DFT results

rSCAN gives Al$_2$ZnCu$_5$ in Cmmm, #65 (at the lattice parameters of Ni$_5$ZnAl$_2$) a computed E$_{gap}$ of 0.0 eV.

hybrid DFT (HSE06) predicts that HfGeO$_4$ in Cmmm, #65 has a computed E$_{gap}$ of 3.4 eV.

hybrid DFT (HSE06) predicts that Rb$_2$SCl$_6$ in Fm$\bar{3}$m, #225 (uniaxial strain ∥ [111]: +1%, transverse dimensions constant) has a computed E$_{gap}$ of 2.9 eV.

B3PW91 predicts that BiBaBS$_4$ in C2/m, #12 has a computed E$_{gap}$ of 3.2 eV. When it is measured, the band gap is 2.34 eV (experimental value quoted from Geng et al.).

DFT (LDA) predicts that SrRa$_3$Se$_4$ in Cmmm, #65 (at the lattice parameters of Ra$_3$SrS$_4$) has a computed E$_{gap}$ of 1.5 eV.

hybrid DFT (HSE06) predicts that W$_3$Te$_4$ in P6$_3$/m, #176 (at the lattice parameters of Nb$_3$Te$_4$) has a computed E$_{gap}$ of 0.0 eV.

LDA (VWN) predicts that SrMg2H6 in P-31m (-2.25% biaxial strain in the (11-20) plane) has a computed E$_{gap}$ of 2.5 eV.

DD-RSH-CAM gives NiMg$_3$O$_4$ in Pm$\bar{3}$m, #221 (uniaxial strain ∥ [110]: +3%, transverse dimensions constant) a computed E$_{gap}$ of 6.0 eV.

hybrid DFT (HSE06) predicts that AuAgBa$_2$P$_2$ in P$\bar{6}$m2, #187 (at the lattice parameters of Ba$_2$AgAuAs$_2$) has a computed E$_{gap}$ of 0.0 eV.

DFT (LDA) predicts that SnCd$_4$Te$_5$ in R3m, #160 has a computed E$_{gap}$ of 0.5 eV.

r2SCAN0 predicts that CuAu-type InCuS$_2$ has a computed E$_{gap}$ of 2.0 eV. In the lab, InCuS2 (chalcopyrite, I-42d) shows a band gap of 1.55 eV (single crystal, optical absorption).

HISS gives PbC2Si5 in Cm a computed E$_{gap}$ of 0.0 eV.

DFT (LDA) gives SnCsBr$_3$ in I4/mcm, #140 (at the lattice parameters of CsPbBr$_3$) a computed E$_{gap}$ of 0.5 eV.

LDA+U predicts that CsK4CuO2Se in P4/mmm (+1.5% uniaxial strain along [001], other dimensions held) has a computed E$_{gap}$ of 1.4 eV.

hybrid DFT (HSE06) predicts that Ta$_2$BaO$_6$ in P$\bar{3}$1m, #162 ((11$\bar{2}$0) biaxial strain, ε = -3%) has a computed E$_{gap}$ of 5.9 eV. In experiments on unstrained Ta2BaO6 (orthorhombic), the band gap is 4.1 eV.

PBEsol+D3(BJ) gives In$_2$LiSbTe$_2$ in I$\bar{4}$m2, #119 a computed E$_{gap}$ of 0.5 eV.